PBE+D3(BJ) gives titanium disulfide [P-3m1, no. 164] (+3% biaxial (0001) strain at constant perpendicular cell length) a mean distance to the nearest neighbour of 2.433 Å, a shortest distance from S to its first shell of neighbours of 2.433 Å and a longest distance from S to its first shell of neighbours of 2.433 Å. SevenNet-0 (machine-learned potential) predicts that AlIn2P2As [P3m1, no. 156] has an elastic constant C44 of 21.35 GPa. DFT-LDA gives VSSe [P-3m1] a net magnetic moment of 0.19 μB/atom. r2SCAN+D3(BJ) predicts that ordered PtSe1.5Te0.5 [P-3m1, no. 164] has a formation energy of -0.42 eV/atom. Stillinger-Weber (force field) gives Hg3CdSeTe3 [Pmm2, no. 25] a bulk modulus of 45 GPa. MACE-MPA-0 (machine-learned potential) predicts that NbW3O8 [Cm] has a volume of 14.8 Å³/atom. GGA-PBE predicts that InBN2 [I-42d, no. 122] (remark: doubtful) has a hole mass (harmonic mean over directions) of 0.910 m_e. PET-OMat-S (machine-learned potential) predicts that CuCoW4 [R-3m, no. 166] has an elastic constant C11 of 264.0 GPa, an elastic constant C12 of 208.4 GPa, an elastic constant C13 of 210.8 GPa, an elastic constant C33 of 207.0 GPa and an elastic constant C44 of -10.48 GPa. optB88-vdW predicts that Mo2W2SeTe7 [P3m1, no. 156] has a hole mass (harmonic mean over directions) of 1.197 m_e. DFT-LDA gives Pd2Co5 [C2/m, no. 12] a density of states within about 0.2 eV of the Fermi level of 1.072 states/eV per atom, a spin polarisation near the Fermi level of -67.02 % and a largest spin moment on one atom of 1.749 μB. r2SCAN+rVV10 gives HgCu2SiSe4 [I-4, no. 82] (remark: doubtful: it includes the strain energy of another functional's geometry) a formation energy of -0.32 eV/atom. GGA-PBE predicts that SnLi2Mn [Fm-3m, no. 225] (remark: without LO-TO splitting) has a highest zone-center phonon frequency of 367 cm-1. GGA-PBEsol predicts that Sc2YN3 [I4/mmm, no. 139] (biaxially strained by -2.25% in the (110) plane) has a strain normal to the (110) plane of 1.158 %. GGA-PBEsol gives lead zirconate [Amm2, no. 38] (biaxially strained by -0.5% in the (010) plane) a lattice constant a of 4.097 Å, a lattice constant b of 5.887 Å, a lattice constant c of 5.965 Å, a density of 7.995 g/cm³, a mean distance to the nearest neighbour of 2.094 Å and a shortest distance from O to its first shell of neighbours of 2.016 Å. Measurements on PbZrO3 (Amm2) find a = 4.134, b = 5.89, c = 5.897 Å (diffraction, on the paper's own axes). Measurements on unstrained PbZrO3 (Pbam) find a density of 8.3 g/cm³. GGA-PBEsol gives Ti3P-type Ta3Si a volume of 16.5 Å³/atom. HSE03 predicts that TiSnS4 [I-4] (+3% uniaxial strain along [001]) has a calculated smallest direct gap of 1.867 eV.